DFT results

Crystal  Space group  System  experiment  Theory  Remark  Result
CdS2Zn  R3m  -  -  B3PW91  -  calculated energy band gap 2.71 eV
CGe6Si  P3m1  +0.75% isotropic strain within the (0001) plane  -  DFT (r2SCAN)  -  atomic volume 20.0 Å³ per atom
CaPt2Y  P4/mmm  uniaxial [001] strain of +0.75%  -  DFT-LDA  -  lowest q = 0 optical phonon frequency ν_opt (minus sign if imaginary) 77.81 1/cm
MgPbZnSe3  P3m1  -  -  DFT (r2SCAN)  -  me* 0.62 mₑ
InPdRhY  F-43m  -  -  BEEF-vdW  without LO-TO splitting  highest-frequency Γ mode without LO–TO splitting 170 1/cm
O9Se4  R-3  -3% isotropic strain within the (0001) plane  -  optB88-vdW  -  strain energy Es 14.06 meV atom⁻¹; mean biaxial stress (tension positive) -6.058 GPa
TlV2  I4/mmm  constrained to the Nb2Tl lattice  -  HISS  -  calculated energy band gap 0.00 eV
InGa2BSb4  Pm  +3% biaxial strain in the (001) plane, other dimensions held  -  WC  doubtful: the average over energy may be far from the value at the Fermi level itself, and can even change the other way  DOS near EF (about ±0.2 eV) 0.062 states/eV per atom
Al3Ir2NiTi3  P-62m  -  -  BLYP  -  atomic volume 15.5 Å³ per atom
Au8SiSn  P-42m  -  -  WC  -  atomic volume 19.4 Å³ per atom
HfI6Li2  R-3  -  -  DFT-LDA  -  ΔHf -1.55 eV per atom
CdCsNaO2  C2/m  -  -  DFT (r2SCAN)  -  reciprocal of the direction-averaged inverse hole effective mass 1.527 mₑ
Cd3Hg2S3Se2  R3m  -  -  HISS  -  calculated lowest direct band-gap energy E_dir 1.148 eV
GeLaO5Sc  C2/c  -  -  DFT (r2SCAN)  -  average distance between La and its 7 nearest neighbours 2.553 Å
BaMoO4  P21/m  -  BaMoO4 (I41/a): volume = 16.67 Å³/atom (298 K, diffraction)  DFT (r2SCAN)  -  atomic volume 17.2 Å³ per atom
CoMgNi3Sc  R3m  -  -  r2SCAN+rVV10  -  atomic volume 13.1 Å³ per atom